compound; space group; system; theory; remark; result; measured
Ga2Al2P3As; No. 6; +3.6% biaxial strain in the (100) plane; LDA; -; mh* (harmonic average over directions) 0.203 m0; -
FeC2N2S2; No. 2; -0.8% biaxial strain in the (001) plane; optB88-vdW; -; net magnetic moment μ 0.00 μ_B/atom; -
TaSbO5; No. 107; -; SevenNet-0 (machine-learned potential); without LO-TO splitting; highest phonon wavenumber at q = 0 (without LO–TO splitting) 996 cm-1; -
KNbSe2; No. 194; -2% biaxial strain in the (0001) plane; PBE; -; "a-axis length 3.553 angstrom; cell length c 16.51 angstrom; density 5.336 g/cm3; mean nearest-neighbour distance 2.777 angstrom; minimum first-shell distance around Se 2.630 angstrom; longest Se bond length in the first coordination shell 2.630 angstrom"; unstrained KNbSe2 (P63/mmc): a = 3.48, c = 17.04 Å (diffraction)